Computed values

Calculations on Cd1 Mg1 S4 Zn2 [P-42m] (biaxially strained by +1% in the (001) plane) with PBEsol+D3(BJ) yield a volume of 21 Å³/atom. Calculations on Al3 V1 Zr2 [R-3m] (-1.2% axial strain in the [0001] direction) with DFT (r2SCAN) yield a volume of 18 Å³/atom. Calculations on Cs2TeO4 [I4/mmm] with DFT-PBEsol yield a volume of 18 Å³/atom. With AM05, we obtain for HfCu3SeS3 [R3m] a volume of 21 Å³/atom. Calculations on Si2 Sn3 [R-3m] with DFT (LDA) yield a volume of 27 Å³/atom. With PET-OMat-S (machine-learned potential), we obtain for Ca1 In1 Mg1 [P4/nmm] a volume of 28 Å³/atom. With BLYP, we obtain for 3R beta-CuCNS [R3m] (+2% uniaxial strain along [11-20]) a volume of 19 Å³/atom. Measurements on unstrained CuCNS (Pbca) find a volume of 16.53 Å³/atom (diffraction). Calculations on Cr1 Cu1 Ta2 [Fm-3m] with DFT-PBEsol yield a volume of 15 Å³/atom.